| compound | symmetry | functional | remark | result | measured |
|---|---|---|---|---|---|
| Ba7CaIr2O12 | R32 | DFT-r2SCAN | may be too low, without LO-TO splitting | high-frequency edge of the phonon DOS 562 cm-1 | - |
| AgInGeS4 | I-4 | r2SCAN+rVV10 | - | high-frequency edge of the phonon DOS 411 cm-1; highest zone-center longitudinal optical phonon frequency 411 cm-1; average phonon wavenumber 202 cm-1; Debye temperature ΘD based on the mean phonon frequency ⟨ω⟩ 388 K; largest gap in the phonon spectrum 80 cm-1; E_ZPE 37.6 meV atom⁻¹ | - |
| Cu2HgSiTe2Se2 | C2 | r2SCAN+rVV10 | may be too low, without LO-TO splitting | high-frequency edge of the phonon DOS 399 cm-1 | - |
| RbNaS | P4/nmm | r2SCAN+rVV10 | - | high-frequency edge of the phonon DOS 279 cm-1; highest zone-center longitudinal optical phonon frequency 279 cm-1; average phonon wavenumber 141 cm-1; Debye temperature ΘD based on the mean phonon frequency ⟨ω⟩ 271 K; largest gap in the phonon spectrum 0 cm-1; E_ZPE 26.2 meV atom⁻¹ | - |
| TlSbO2 | C2/c | r2SCAN+rVV10 | - | high-frequency edge of the phonon DOS 633 cm-1; highest zone-center longitudinal optical phonon frequency 632 cm-1; average phonon wavenumber 249 cm-1; Debye temperature ΘD based on the mean phonon frequency ⟨ω⟩ 477 K; largest gap in the phonon spectrum 20 cm-1; E_ZPE 46.2 meV atom⁻¹ | - |
| Sc3SnB | Pm-3m | DFT-r2SCAN | may be too low, without LO-TO splitting | high-frequency edge of the phonon DOS 580 cm-1 | - |
| FeRh2Se4 | C2/m | DFT-r2SCAN | may be too low, without LO-TO splitting | high-frequency edge of the phonon DOS 244 cm-1 | - |
| Ba3P3N7 | P2/c | DFT-r2SCAN | - | high-frequency edge of the phonon DOS 1150 cm-1; highest zone-center longitudinal optical phonon frequency 1150 cm-1; average phonon wavenumber 466 cm-1; Debye temperature ΘD based on the mean phonon frequency ⟨ω⟩ 893 K; largest gap in the phonon spectrum 58 cm-1; E_ZPE 86.6 meV atom⁻¹ | - |
| Na3MoO4Cl | P4/nmm | DFT-r2SCAN | - | high-frequency edge of the phonon DOS 920 cm-1; highest zone-center longitudinal optical phonon frequency 920 cm-1; average phonon wavenumber 295 cm-1; Debye temperature ΘD based on the mean phonon frequency ⟨ω⟩ 567 K; largest gap in the phonon spectrum 426 cm-1; E_ZPE 54.9 meV atom⁻¹ | - |
| NH4B3O5 | C2/c | DFT-r2SCAN | - | high-frequency edge of the phonon DOS 3473 cm-1; highest zone-center longitudinal optical phonon frequency 3473 cm-1; average phonon wavenumber 1013 cm-1; Debye temperature ΘD based on the mean phonon frequency ⟨ω⟩ 1943 K; largest gap in the phonon spectrum 1370 cm-1; E_ZPE 188.3 meV atom⁻¹ | - |
| Sr3MgGeN4 | Pnna | DFT-r2SCAN | - | high-frequency edge of the phonon DOS 665 cm-1; highest zone-center longitudinal optical phonon frequency 665 cm-1; average phonon wavenumber 303 cm-1; Debye temperature ΘD based on the mean phonon frequency ⟨ω⟩ 581 K; largest gap in the phonon spectrum 7 cm-1; E_ZPE 56.3 meV atom⁻¹ | - |
| neodymium oxysulphide | P-3m1 | DFT-r2SCAN | - | high-frequency edge of the phonon DOS 534 cm-1; highest zone-center longitudinal optical phonon frequency 533 cm-1; average phonon wavenumber 258 cm-1; Debye temperature ΘD based on the mean phonon frequency ⟨ω⟩ 495 K; largest gap in the phonon spectrum 0 cm-1; E_ZPE 48.0 meV atom⁻¹ | - |
| RuAsTe | P21/c | DFT-r2SCAN | - | high-frequency edge of the phonon DOS 317 cm-1; highest zone-center longitudinal optical phonon frequency 317 cm-1; average phonon wavenumber 190 cm-1; Debye temperature ΘD based on the mean phonon frequency ⟨ω⟩ 364 K; largest gap in the phonon spectrum 0 cm-1; E_ZPE 35.3 meV atom⁻¹ | - |
| orthorhombic neodymium gallium oxide | - | DFT-r2SCAN | - | high-frequency edge of the phonon DOS 695 cm-1; average phonon wavenumber 328 cm-1; Debye temperature ΘD based on the mean phonon frequency ⟨ω⟩ 629 K; largest gap in the phonon spectrum 25 cm-1; E_ZPE 61.0 meV atom⁻¹; constant-volume specific heat capacity at 298 K 0.379 J g⁻¹ K⁻¹ | Debye temperature 514.2 K (77 K, from elastic constants, ultrasonic elastic constants) |
| Cr3Ga | Pm-3n | DFT-r2SCAN | - | high-frequency edge of the phonon DOS 275 cm-1; average phonon wavenumber 185 cm-1; Debye temperature ΘD based on the mean phonon frequency ⟨ω⟩ 354 K; largest gap in the phonon spectrum 0 cm-1; E_ZPE 34.3 meV atom⁻¹; constant-volume specific heat capacity at 298 K 0.412 J g⁻¹ K⁻¹ | - |
| MnGa2TeO8 | Cmmm | r2SCAN+U | - | high-frequency edge of the phonon DOS 825 cm-1; average phonon wavenumber 416 cm-1; Debye temperature ΘD based on the mean phonon frequency ⟨ω⟩ 798 K; largest gap in the phonon spectrum 0 cm-1; E_ZPE 77.4 meV atom⁻¹; constant-volume specific heat capacity at 298 K 0.472 J g⁻¹ K⁻¹ | - |
| MoSi2-type Ti2Pd | I4/mmm | DFT-r2SCAN | - | high-frequency edge of the phonon DOS 316 cm-1; average phonon wavenumber 187 cm-1; Debye temperature ΘD based on the mean phonon frequency ⟨ω⟩ 358 K; largest gap in the phonon spectrum 10 cm-1; E_ZPE 34.7 meV atom⁻¹; constant-volume specific heat capacity at 298 K 0.343 J g⁻¹ K⁻¹ | - |
| Ba4CeMn3O12 | R-3m | r2SCAN+U | - | high-frequency edge of the phonon DOS 767 cm-1; average phonon wavenumber 313 cm-1; Debye temperature ΘD based on the mean phonon frequency ⟨ω⟩ 600 K; largest gap in the phonon spectrum 14 cm-1; E_ZPE 58.1 meV atom⁻¹; constant-volume specific heat capacity at 298 K 0.383 J g⁻¹ K⁻¹ | - |
| calcium orthosilicate | P21/c | DFT-r2SCAN | - | high-frequency edge of the phonon DOS 1033 cm-1; highest zone-center longitudinal optical phonon frequency 1033 cm-1; average phonon wavenumber 411 cm-1; Debye temperature ΘD based on the mean phonon frequency ⟨ω⟩ 788 K; largest gap in the phonon spectrum 269 cm-1; E_ZPE 76.4 meV atom⁻¹ | - |
| Ag3PdF6 | P21/c | DFT-r2SCAN | - | high-frequency edge of the phonon DOS 518 cm-1; highest zone-center longitudinal optical phonon frequency 518 cm-1; average phonon wavenumber 188 cm-1; Debye temperature ΘD based on the mean phonon frequency ⟨ω⟩ 361 K; largest gap in the phonon spectrum 59 cm-1; E_ZPE 35.0 meV atom⁻¹ | - |
| SmPO4 | P21/c | DFT-r2SCAN | - | high-frequency edge of the phonon DOS 1181 cm-1; highest zone-center longitudinal optical phonon frequency 1181 cm-1; average phonon wavenumber 473 cm-1; Debye temperature ΘD based on the mean phonon frequency ⟨ω⟩ 907 K; largest gap in the phonon spectrum 302 cm-1; E_ZPE 87.9 meV atom⁻¹ | - |
| RbPdF3 | Pm-3m | DFT-r2SCAN | - | high-frequency edge of the phonon DOS 488 cm-1; highest zone-center longitudinal optical phonon frequency 488 cm-1; average phonon wavenumber 191 cm-1; Debye temperature ΘD based on the mean phonon frequency ⟨ω⟩ 366 K; largest gap in the phonon spectrum 103 cm-1; E_ZPE 35.5 meV atom⁻¹ | - |
| Cs3Nb2Br9 | P63/mmc | r2SCAN+rVV10 | - | high-frequency edge of the phonon DOS 284 cm-1; average phonon wavenumber 107 cm-1; Debye temperature ΘD based on the mean phonon frequency ⟨ω⟩ 206 K; largest gap in the phonon spectrum 17 cm-1; E_ZPE 20.0 meV atom⁻¹; constant-volume specific heat capacity at 298 K 0.260 J g⁻¹ K⁻¹ | - |
| Ag4MnSe4 | I-42m | DFT-r2SCAN | has imaginary modes; may be too low, without LO-TO splitting | high-frequency edge of the phonon DOS 298 cm-1 | - |
| CuGaCr4S8 | F-43m | DFT-r2SCAN | - | high-frequency edge of the phonon DOS 398 cm-1; average phonon wavenumber 251 cm-1; Debye temperature ΘD based on the mean phonon frequency ⟨ω⟩ 481 K; largest gap in the phonon spectrum 0 cm-1; E_ZPE 46.7 meV atom⁻¹; constant-volume specific heat capacity at 298 K 0.511 J g⁻¹ K⁻¹ | - |
| RbVBr3 | P-3c1 | r2SCAN+U+rVV10 | has imaginary modes | high-frequency edge of the phonon DOS 260 cm-1; highest zone-center longitudinal optical phonon frequency 258 cm-1 | - |
| Sm3NiAlS7 | P63 | DFT-r2SCAN | - | high-frequency edge of the phonon DOS 494 cm-1; highest zone-center longitudinal optical phonon frequency 493 cm-1; average phonon wavenumber 208 cm-1; Debye temperature ΘD based on the mean phonon frequency ⟨ω⟩ 399 K; largest gap in the phonon spectrum 71 cm-1; E_ZPE 38.7 meV atom⁻¹ | - |
| plumbous oxide | Pmn21 | r2SCAN+rVV10 | - | high-frequency edge of the phonon DOS 535 cm-1; highest zone-center longitudinal optical phonon frequency 535 cm-1; average phonon wavenumber 205 cm-1; Debye temperature ΘD based on the mean phonon frequency ⟨ω⟩ 392 K; largest gap in the phonon spectrum 0 cm-1; E_ZPE 38.0 meV atom⁻¹ | - |
| ZnMn3Cr8S16 | R3m | DFT-r2SCAN | - | high-frequency edge of the phonon DOS 389 cm-1; average phonon wavenumber 247 cm-1; Debye temperature ΘD based on the mean phonon frequency ⟨ω⟩ 473 K; largest gap in the phonon spectrum 0 cm-1; E_ZPE 45.9 meV atom⁻¹; constant-volume specific heat capacity at 298 K 0.530 J g⁻¹ K⁻¹ | - |
| Li2C2O4 | P21/c | DFT-r2SCAN | - | high-frequency edge of the phonon DOS 1783 cm-1; highest zone-center longitudinal optical phonon frequency 1783 cm-1; average phonon wavenumber 586 cm-1; Debye temperature ΘD based on the mean phonon frequency ⟨ω⟩ 1125 K; largest gap in the phonon spectrum 433 cm-1; E_ZPE 109.1 meV atom⁻¹ | - |
| Y2Sn5 | Pmmn | DFT-r2SCAN | - | high-frequency edge of the phonon DOS 184 cm-1; average phonon wavenumber 111 cm-1; Debye temperature ΘD based on the mean phonon frequency ⟨ω⟩ 212 K; largest gap in the phonon spectrum 0 cm-1; E_ZPE 20.6 meV atom⁻¹; constant-volume specific heat capacity at 298 K 0.220 J g⁻¹ K⁻¹ | - |
| CrVMo2O6 | R3 | r2SCAN+U | - | high-frequency edge of the phonon DOS 674 cm-1; highest zone-center longitudinal optical phonon frequency 667 cm-1; average phonon wavenumber 378 cm-1; Debye temperature ΘD based on the mean phonon frequency ⟨ω⟩ 725 K; largest gap in the phonon spectrum 42 cm-1; E_ZPE 70.3 meV atom⁻¹ | - |